crystal; space group; case; functional; volume per atom [A^3/atom]; experiment
KPtAs; P21/c; no spin; r2SCAN; 26; -
Lu3Pt5Al6; No. 139; -; r2SCAN; 18; -
PtPoI8; No. 5; -; r2SCAN+rVV10; 39; -
KNbS2; No. 194; -; HSE06+D3; 19; volume = 19.65 Å³/atom (diffraction)
defect chalcopyrite zinc gallium selenide; No. 82; -; PBE; 25; -
Li3Al; No. 194; -; PBE; 17; -
cobalt trifluoride (CoF3); No. 12; -; r2SCAN+U; 15; CoF3 (R-3c): volume = 12.09 Å³/atom (diffraction)
RbMn3CrO8; R3m; -; r2SCAN+rVV10; 15; -
La5Mg4Al; No. 83; -; r2SCAN; 31; -
anatase (titanium dioxide); -; -; r2SCAN; 11; volume = 12.01 Å³/atom (diffraction)
Rb2CrSnCl6; No. 2; -; r2SCAN+rVV10; 27; -
BaBe4O5; Cmm2; -; r2SCAN; 11; -
CaBe2AsP; P-3m1; -; r2SCAN; 17; -
HfCo3Si2; No. 191; -; r2SCAN; 12; -
LiAgO; No. 139; -; r2SCAN; 13; -
BaSr2RhO5; No. 71; -; r2SCAN; 15; -
CuNi4O5; C2/m; -; r2SCAN; 9; -
BiMnSe2I; No. 12; -; r2SCAN; 28; -
Na3Mn2GeP; No. 99; -; PBE; 19; -
RhTe6Cl3; No. 167; -; r2SCAN+rVV10; 32; -
Cs2Cr3ThO12; No. 146; -; PBEsol; 17; -
Ca3PtO; Pm-3m; -; PBE; 21; -
KMnS2; I-42d; -; PBE; 24; -
Mg2AlSi2N5; No. 8; no spin; r2SCAN; 11; -